DFT-r2SCAN run on Na2MgSiO4 (C2221), in the unit cell of Na2CdSiO4 finished: electron effective mass = 0.46 mₑ
CHGNet 0.3.0 (machine-learned potential) run on α-germanium telluride, under biaxial strain of +1.6% in the (11-20) plane (remark: doubtful) finished: lowest zone-center optical phonon frequency (negative if imaginary) = 45.99 1/cm
GLLB-SC run on bismuth antimonate (BiSbO4) (Cmmm), +1.6% uniaxial strain parallel to [001] finished: theoretical electronic band gap = 1.86 eV
vdW-DF-cx run on LiCdBi (F-43m) finished: lowest zone-center optical phonon frequency (negative if imaginary) = 112.4 1/cm
DFT-PBE run on wurtzite ZnO (P63mc), -0.75% biaxial strain in the (0001) plane finished: mean atomic volume = 12.3 Å³/atom [expt.: unstrained ZnO (P63mc): volume = 11.90 Å³/atom (298 K, diffraction)]
DFT-PBE run on Ti3VSi2Ge2 (Pmmm) (remark: doubtful: the average over energy may be far from the value at the Fermi level itself, and can even change the other way) finished: density of states within about 0.2 eV of the Fermi energy = 0.679 states/eV per atom
HSE06@PBE run on Li2PbMgP2O8 (P-3), on the lattice of Li2BaMgP2O8 finished: theoretical lowest direct bandgap = 6.300 eV
GLLB-SC run on GeSi3 (Cm), +1% uniaxial strain along [100] finished: theoretical electronic band gap = 0.89 eV
r²SCAN+D3(BJ) run on Sb2SeTe2, two-dimensional crystal, strained +1.2% along both in-plane axes (remark: doubtful) finished: ionization potential (IP) = 5.14 eV
DFT-r2SCAN run on Hg2STe (P3m1) finished: bulk modulus K = 45 GPa
DFT (LDA) run on TiSnSi2O8 (C2) finished: heat of formation = -2.75 eV/atom
DFT-PBE run on NbW3CrN5 (P3m1), -1% biaxial strain in the (0001) plane finished: lattice constant a = 2.843 Å, lattice constant c = 14.22 Å, volumetric mass density = 12.78 g/cc, ⟨d_NN⟩ = 2.151 Å, shortest bond length from W to its first coordination sphere = 2.148 Å, distance from W to its farthest first-shell neighbor = 2.223 Å
DFT (LDA) run on TiMo (Cmme) finished: lattice constant a = 3.089 Å, b = 4.541 Å, lattice constant c = 8.764 Å, volumetric mass density = 7.771 g/cc, ⟨d_NN⟩ = 2.623 Å, d_min(Mo–any atom) = 2.623 Å
PET-OMat-S (machine-learned potential) run on titanium carbide (TiC) (P63/mmc), under biaxial strain of +1% in the (10-10) plane finished: strain energy per atom = 2.052 meV/atom, mean in-plane normal stress in the tension-positive convention = 2.810 GPa
LAK run on MoSi2-type Au2Al (I4/mmm) finished: heat of formation = -0.17 eV/atom [expt.: Au2Al (γ): formation enthalpy = -104.7 kJ/mol]
HSEsol run on cubic lead titanate (Pm-3m), relaxed from Pm-3m finished: theoretical electronic band gap = 2.64 eV
DFT-PBEsol run on InAlSn2O6 (R3), under biaxial strain of -1% in the (0001) plane finished: reciprocal of the direction-averaged inverse hole effective mass = 2.315 mₑ, strain energy per atom = 2.262 meV/atom, mean in-plane normal stress in the tension-positive convention = -2.708 GPa
DFT-PBE run on CrReO6 (P4/mmm), at a pressure of 10 GPa finished: theoretical electronic band gap = 0.00 eV
HSE06@PBE run on SnZnSe2, two-dimensional crystal, in the unit cell of SnZnS2 finished: theoretical lowest direct bandgap = 2.101 eV
DFT-PBEsol run on Sn2GeSiO8 (C2), +1.5% uniaxial strain parallel to [100] finished: mean atomic volume = 16.0 Å³/atom
DFT-PBEsol run on sodium bismuth sulfide (NaBiS2) (R-3m), under biaxial strain of +2.25% in the (0001) plane finished: lattice constant a = 4.103 Å, lattice constant c = 19.76 Å, volumetric mass density = 5.121 g/cc, ⟨d_NN⟩ = 2.862 Å, shortest bond length from Na to its first coordination sphere = 2.932 Å, distance from Na to its farthest first-shell neighbor = 2.932 Å
DFT-PBE run on lanthanum cobaltite (LaCoO3) (Imma) finished: mean atomic volume = 11.4 Å³/atom [expt.: LaCoO3 (Pm-3m): volume = 11.15 Å³/atom (diffraction)]
PBE+D3 run on wurtzite GaAs (P63mc), on the lattice of AlAs finished: Voigt–Reuss–Hill shear modulus = 40.47 GPa, Young's modulus (Voigt–Reuss–Hill average) = 102.1 GPa, elastic modulus C11 = 130.0 GPa, elastic modulus C12 = 48.27 GPa, elastic modulus C13 = 31.80 GPa [expt.: unstrained GaAs (F-43m): Young's modulus = 119 GPa (single crystal); unstrained GaAs (zincblende, F-43m): shear modulus = 48.8 GPa (isotropic polycrystal average)]
HSE06@PBE run on W2MoO9 (P-3m1), -0.8% uniaxial strain parallel to [0001] finished: theoretical lowest direct bandgap = 2.157 eV
DFT-PBE run on Mn3CoSi4 (R3) finished: lattice constant a = 6.361 Å, lattice constant c = 7.753 Å, volumetric mass density = 6.163 g/cc, ⟨d_NN⟩ = 2.282 Å, shortest bond length from Co to its first coordination sphere = 2.266 Å, distance from Co to its farthest first-shell neighbor = 2.770 Å
DFT-PBE run on GaAlP2 (R3m), +3% uniaxial deformation along [1-100], cell otherwise fixed finished: ⟨d_NN⟩ = 2.397 Å, shortest bond length from Al to its first coordination sphere = 2.392 Å, distance from Al to its farthest first-shell neighbor = 2.424 Å
DFT-PBE run on ZnHfO3 (Cm) finished: mean atomic volume = 12.4 Å³/atom
DFT-PBEsol run on ScSi2NbO8 (I-4m2), under biaxial strain of -1.2% in the (110) plane finished: electron effective mass = 1.72 mₑ
DFT-PBE run on paramelaconite (Cu4O3), under biaxial strain of -1.5% in the (001) plane finished: density of states within about 0.4 eV of the Fermi energy = 0.443 states/eV per atom, DOS spin polarization near E_F = 4.47 %, maximum atom-resolved spin moment = 0.290 Bohr magnetons, strain energy per atom = 2.217 meV/atom, mean in-plane normal stress in the tension-positive convention = -1.735 GPa [expt.: Cu4O3 (I41/amd): ordered moment = 0.46 μB (for Cu, on Cu²⁺, the only magnetic site, by neutron diffraction, on a natural single crystal)]
DFT-PBE run on Ca4InBi (P4mm) finished: mean atomic volume = 34.3 Å³/atom
RPBE run on LiAg2 (P-62m), -2.4% uniaxial strain parallel to [1-100] finished: strain energy per atom = 2.072 meV/atom, longitudinal stress in uniaxial tension (+) or compression (−) = -1.286 GPa
DFT-PBE run on Al3PAsSb (Cm) finished: theoretical lowest direct bandgap = 0.881 eV